{"compound": "Cd2MgS4Zn", "space_group": "P3m1", "method": "DFT (r2SCAN)", "lowest zone-center optical phonon frequency (negative if imaginary) [cm⁻¹]": 34.99, "mean κ_lat (T = 300 K) [W/m-K]": 7.938, "in-plane (⊥ c) lattice thermal conductivity at room temperature [W/m-K]": 9.034, "average lattice thermal conductivity of the isotopically pure crystal at room temperature [W/m-K]": 8.201}
{"compound": "high-pressure clinoenstatite (MgSiO3)", "space_group": "C2/c", "method": "DFT (r2SCAN)", "remark": "without LO-TO splitting", "highest-frequency Γ mode without LO–TO splitting [cm⁻¹]": 1073, "experiment": "MgSiO3 (R-3): highest zone-centre phonon 802 cm⁻¹ (powder, 293 K, Raman spectroscopy)"}
{"compound": "BaClO6RbSr", "space_group": "R3m", "method": "DFT (r2SCAN)", "remark": "doubtful", "directional harmonic mean hole mass ⟨1/mh*⟩⁻¹ [m₀]": 2.803}
{"compound": "Cl2F4HfRb2", "space_group": "C2/m", "method": "r2SCAN+D3(BJ)", "relative permittivity εr (electronic contribution, averaged over directions)": 2.307, "orientationally averaged refractive index in the long-wavelength limit": 1.519}
{"compound": "BiCuLa2S5", "space_group": "Ima2", "method": "DFT-PBEsol", "average electron effective mass [m₀]": 0.55}
{"compound": "In2LiNaO4", "space_group": "I-4", "method": "DFT-PBEsol", "incompressibility [GPa]": 67}
{"compound": "AlInO6SnSr", "space_group": "R3", "method": "r2SCAN+D3(BJ)-ATM", "E_form [eV per atom]": -2.48}
{"compound": "Au2ClCs3HRb", "space_group": "Pm", "method": "HISS", "volume [A^3/atom]": 42.8}
{"compound": "Ga2SeTe2", "space_group": "R-3m", "system": "on the lattice of Sb2SeTe2", "method": "rVV10", "remark": "without LO-TO splitting", "highest-frequency Γ mode without LO–TO splitting [cm⁻¹]": 157}
{"compound": "alpha-AgAlO2", "system": "+1.5% shear strain between [0001] and [11-20]", "method": "PBEsol+D3", "theoretical Eg (direct) [eV]": 2.877}
{"compound": "ilmenite-type CaO3Sn", "system": "+2% biaxial strain in the (0001) plane", "method": "DFT-PBEsol", "remark": "without LO-TO splitting", "highest-frequency Γ mode without LO–TO splitting [cm⁻¹]": 581}
{"compound": "Sn6STe5", "space_group": "P-3m1", "method": "optB88-vdW", "theoretical E_gap [eV]": 0.00}
{"compound": "Pb3S4Sr", "space_group": "R-3m", "system": "+1% uniaxial strain along [1-100]", "method": "DFT (LDA)", "theoretical Eg (direct) [eV]": 0.646}
{"compound": "B33 NiTi", "system": "-0.5% biaxial strain in the (001) plane", "method": "MACE-MPA-0 (machine-learned potential)", "remark": "without LO-TO splitting", "highest-frequency Γ mode without LO–TO splitting [cm⁻¹]": 214}
{"compound": "FK", "space_group": "Fm-3m", "method": "PET-OMAD-S (machine-learned potential)", "volume [A^3/atom]": 18.7, "experiment": "volume 19.11 Å³/atom (diffraction)"}
{"compound": "Al3AuSc2", "space_group": "Pmm2", "method": "MACE-MPA-0 (machine-learned potential)", "volume [A^3/atom]": 18.6}
{"compound": "ClIIn2", "space_group": "C2/m", "method": "MACE-MPA-0 (machine-learned potential)", "remark": "doubtful: it relaxed to a cell whose proportions differ from the given one's by over 8%", "E_form [eV per atom]": -0.67}
{"compound": "Al2As3In2P", "space_group": "R3m", "method": "GFN1-xTB (tight binding)", "remark": "without LO-TO splitting", "highest-frequency Γ mode without LO–TO splitting [cm⁻¹]": 363}
{"compound": "OTeY", "space_group": "Cmce", "method": "DFT-PBEsol", "E_form [eV per atom]": -2.32}
{"compound": "Ni2Si2Ta", "space_group": "Fmmm", "method": "DFT (LDA)", "DOS within ~0.4 eV of EF [states/eV per atom]": 0.513}
{"compound": "HfSeTe", "space_group": "P3m1", "system": "+3.6% uniaxial strain along [11-20], other dimensions held", "method": "rVV10", "remark": "without LO-TO splitting", "highest-frequency Γ mode without LO–TO splitting [cm⁻¹]": 192}
{"compound": "BaO4Sb2", "space_group": "R-3m", "method": "rVV10", "average electron effective mass [m₀]": 2.07}
{"compound": "GeSiSn", "space_group": "P3m1", "system": "-2% biaxial strain in the (0001) plane", "method": "TASK", "theoretical E_gap [eV]": 0.39}
{"compound": "Pb3ZnSTe2Se", "space_group": "Pm", "method": "HSE03", "theoretical E_gap [eV]": 1.08}
{"compound": "Y2GeSe", "space_group": "R-3m", "method": "hybrid DFT (HSE06)", "DOS within ~0.4 eV of EF [states/eV per atom]": 0.149}
{"compound": "InO6SbSr2", "space_group": "C2/m", "method": "hybrid DFT (HSE06)", "mean In-site bond distance (CN = 6) [Å]": 2.148}
{"compound": "MgTe4V2", "space_group": "C2/m", "method": "DFT-PBEsol", "volume [A^3/atom]": 24.6}
{"compound": "Ge2SnTa", "space_group": "Pmc2_1", "method": "DFT (r2SCAN)", "lowest zone-center optical phonon frequency (negative if imaginary) [cm⁻¹]": 19.17}
{"compound": "zinc blende CSi", "system": "+0.75% shear strain between [110] and [001]", "method": "DFT (r2SCAN)", "nearest-neighbor distance averaged over all atoms [Å]": 1.882, "min. C–1NN distance [Å]": 1.882, "d_max from C to its first coordination shell [Å]": 1.891}
{"compound": "Ni2Ti3Zn3", "space_group": "P-62m", "method": "MACE-MPA-0 (machine-learned potential)", "incompressibility [GPa]": 115}
{"compound": "MoN2W", "space_group": "Amm2", "method": "r2SCAN+D3(BJ)+SOC", "volume [A^3/atom]": 10.1}
{"compound": "Rh2CuGe", "space_group": "P4/mmm", "method": "DFT-PBEsol", "incompressibility [GPa]": 226}